Formula	Symmetry	Case	experiment	Theory	Remark	Result
trigonal Rb2PtC2	No. 164	at the lattice parameters of Cs2PtC2	-	PBEsol	-	theoretical smallest direct gap 0.942 eV
trigonal Mg4CdZnO6	No. 164	-	-	r²SCAN	-	electron effective mass 0.45 m_e
IrCoAl2	Fm-3m	-	-	PBEsol	-	density of states within about 0.2 eV of the Fermi level 0.391 states/eV per atom; mean Fermi velocity 3.496 10⁵ m/s
Ca2BrI3	P3m1	-	-	SevenNet-l3i5+D3(BJ) (machine-learned potential)	without LO-TO splitting	highest zone-center phonon 201 cm-1
tetragonal ordered Sn0.5Si0.5O2	No. 82	-	-	optB88-vdW	-	bulk modulus 26 GPa
NaSbBr2Cl2	Pm	+2% biaxial strain in the (100) plane	-	PBE+D3(BJ)	-	longest distance from Cl to its first shell of neighbours 2.950 Å; strain normal to the (100) plane -1.950 %
TiSiC2	P3m1	+2.4% biaxial strain in the (0001) plane	-	PBE	-	theoretical band gap 1.15 eV
trigonal SnGe9Si2	No. 156	+1.2% biaxial strain parallel to (0001)	-	PBEsol	-	volume 23.7 Å³/atom
tetragonal Sr2PbTiO6	No. 99	-	-	rSCAN	doubtful: it includes the strain energy of another functional's geometry	formation energy -2.65 eV/atom
rhombohedral EuSrAsI	No. 160	[1-100]–[0001] shear strain: +6.75%	-	HSEsol	-	largest spin moment on one atom 6.731 μB
MoReTe4	-	atomically thin sheet	-	PBE	-	density of states within about 0.2 eV of the Fermi level 0.365 states/eV per atom
trigonal Mg2Hg2S3Se	No. 156	-	-	HSE06@PBE	-	theoretical band gap 0.98 eV
orthorhombic HfTiV2O8	No. 35	+2% biaxial strain parallel to (010)	-	PBEsol	-	density of states within about 0.4 eV of the Fermi level 0.373 states/eV per atom; spin polarisation near the Fermi level 91.90 %; largest spin moment on one atom 1.068 μB; energy relative to the unstrained cell 14.47 meV/atom; mean in-plane stress, positive in tension 10.84 GPa
PbTiO3	R3m	+2% uniaxial strain along [0001]	-	GW (G0W0@PBE)	-	theoretical band gap 3.75 eV
hexagonal In2SbI	No. 187	-	-	rev-vdW-DF2	-	density 5.098 g/cm³; mean distance to the nearest neighbour 3.003 Å; lattice constant a 4.214 Å; lattice constant c 20.27 Å; mean distance from the In site to its first shell of neighbours 2.986 Å
WMoS2Se2	P3m1	+4.5% biaxial strain in the (0001) plane, other dimensions held	WMoS2Se2 (alloy, P63/mmc): optical gap 1.74 eV (nanostructure, UV-Vis absorbance)	GFN1-xTB (tight binding)	-	theoretical smallest direct gap 0.858 eV